Calculated properties

We ran MACE-MPA-0 (machine-learned potential) on face-centered cubic nickel and found that its longitudinal wave velocity of the polycrystalline aggregate is 6.195 km s⁻¹, its vt (polycrystal) is 3.261 km s⁻¹ and its Debye temperature from elastic constants is 489.4 K. Experimentally, it has a longitudinal speed of sound of 5480 m/s, a transverse speed of sound of 2.96 km/s (293 K, isotropic solid) and a Debye temperature of 472 K (resistivity).
When a 2D form of cadmium carbide CdC12 is calculated with PBE, the WF is 4.2 eV.
We ran PET-OMat-S (machine-learned potential) on the cobalt palladium silicide CoPd3Si8 [R-3m] (remark: doubtful: it relaxed to a cell whose proportions differ from the given one's by over 8%) and found that its atomic volume is 15 A^3/atom.
We ran PBE on the Ni-Ag-Sn compound Ni3Ag3Sn2 [Pm] (+3.6% isotropic strain within the (001) plane) and found that its near-Fermi-level density of states (DOS, window half-width ≈ 0.2 eV) is 0.473 states/eV per atom, its strain energy is 14.77 meV/atom and its mean in-plane normal stress in the tension-positive convention is 3.797 GPa.
When SnGe2S3 [C2/m] is calculated with MACE-MPA-0 (machine-learned potential) (remark: without LO-TO splitting), the maximum zone-center phonon frequency (no LO-TO splitting) is 245 1/cm.
We ran PBE on Cu2MgSiO4 [P-3m1] (at 9 GPa) and found that its ΔV/V is -6.273 %.
When Nb2Mo2Se3Te5 [P3m1] is calculated with rev-vdW-DF2, the density is 7.192 g cm⁻³, the ⟨dNN⟩ is 2.689 Å, the unit-cell parameter a is 3.513 Å, the c is 27.06 Å and the ⟨d⟩ from the Nb site to its 6 NNs is 2.702 Å.
When platinum [Fm-3m] is calculated with r²SCAN+rVV10, the atomic volume is 15 A^3/atom. Experimentally, it has a volume of 15.09 Å³/atom (diffraction).
We ran SevenNet-l3i5 (machine-learned potential) on Y3InN4 [R-3m] (-0.8% uniaxial strain along [0001]) and found that its strain energy is 0.685 meV/atom and its axial stress under uniaxial loading (tensile positive) is -1.935 GPa.
We ran Stillinger-Weber (force field) on CdHgSTe [R3m] (+3% isotropic strain within the (0001) plane) and found that its strain energy is 15.02 meV/atom and its mean in-plane normal stress in the tension-positive convention is 2.721 GPa.
When a 2D form of palladium ditelluride (under an in-plane biaxial strain of +2%) is calculated with optB88-vdW (remark: doubtful), the electron effective mass m* is 1.30 m₀.
When CdZn3S2Se2 [P3m1] (-2.4% uniaxial strain along [1-100]) is calculated with PBE, the strain energy is 2.963 meV/atom and the axial stress under uniaxial loading (tensile positive) is -1.618 GPa.
We ran PW91 on SrPbHf2S6 [Amm2] and found that its hole eff. mass (directional harmonic avg.) is 0.413 m₀.
When the gallium vanadium germanide GaVGe2 [R3m] is calculated with LDA, the E_f is 0.2 eV/atom.
We ran PBEsol on CaTiSiO5 [C2/c] (+3% biaxial strain in the (100) plane) and found that its atomic volume is 12 A^3/atom. Experiment gives unstrained CaTiSiO5 (C2/c) a volume of 11.49 Å³/atom (diffraction).
We ran rev-vdW-DF2 on cupric oxide [P4/nmm] and found that its near-Fermi-level density of states (DOS, window half-width ≈ 0.4 eV) is 0.483 states/eV per atom and its highest Γ-point phonon frequency of the simulation cell is 581.9 1/cm.
When the cadmium zinc telluride CdZn4Te5 [R3m] is calculated with SevenNet-l3i5+D3(BJ) (machine-learned potential) (remark: without LO-TO splitting), the maximum zone-center phonon frequency (no LO-TO splitting) is 186 1/cm.
When GaBNSb [Pmm2] is calculated with PBE, the atomic volume is 18 A^3/atom.
When beta-TaNO is calculated with WC (remark: doubtful: it includes the strain energy of another functional's geometry), the E_f is -2.0 eV/atom.
We ran PBEsol on t-hafnium oxide (under biaxial strain of -3% in the (001) plane, other dimensions fixed) and found that its wavenumber of the lowest-lying optical phonon at the Brillouin zone centre (negative if imaginary) is 120.3 1/cm and its relative permittivity εr (electronic contribution, averaged over directions) is 5.162. Experiment gives unstrained HfO2 (phase not stated) an electronic permittivity of 4 (refractive index squared).
We ran r2SCAN on a 2D form of SnSiSSe3 (in the unit cell of SnGeSSe3) (remark: doubtful) and found that its ionization potential is 6.4 eV.
When Sn2Ge3Si7 [Cm] is calculated with r2SCAN, the near-Fermi-level density of states (DOS, window half-width ≈ 0.4 eV) is 0.153 states/eV per atom.
We ran revTPSS on NaCa4AsO3 [P-6m2] (remark: doubtful: it includes the strain energy of another functional's geometry) and found that its E_f is -1.9 eV/atom.
We ran PBEsol on the Mn-Fe-Pt-Ni compound MnFe2Pt4Ni5 [P4mm] (uniaxial [001] strain of -3%) and found that its near-Fermi-level density of states (DOS, window half-width ≈ 0.4 eV) is 0.932 states/eV per atom, its spin polarization ratio near the Fermi energy is -32.52 %, its highest spin magnetic moment among all atomic sites is 3.420 μ_B, its strain energy is 5.772 meV/atom and its axial stress under uniaxial loading (tensile positive) is -4.703 GPa.